DFT results

crystal; space group; observed; functional; result
La2Ni3ZnSn4; P-4m2; -; r²SCAN; density 7.92 g/cm³
Ag8TiS6; Pna21; -; r²SCAN; "gap slope with pressure -13.9 meV/GPa; calculated gap slope with log volume 0.71 eV; calculated least direct gap slope with log volume 1.12 eV; hydrostatic bulk modulus 51.4 GPa"
K2ReBr6; C2/m; K2ReBr6 (Fm-3m): formation enthalpy = -1036 kJ/mol (solution thermochemistry); r2SCAN+rVV10; formation energy -1.18 eV/atom
monoclinic Cu2 In1 Sn2; C2/c; -; r²SCAN; "mean Bader charge (Cu) -0.39 e; mean Bader charge (In) 0.36 e; mean Bader charge (Sn) 0.21 e"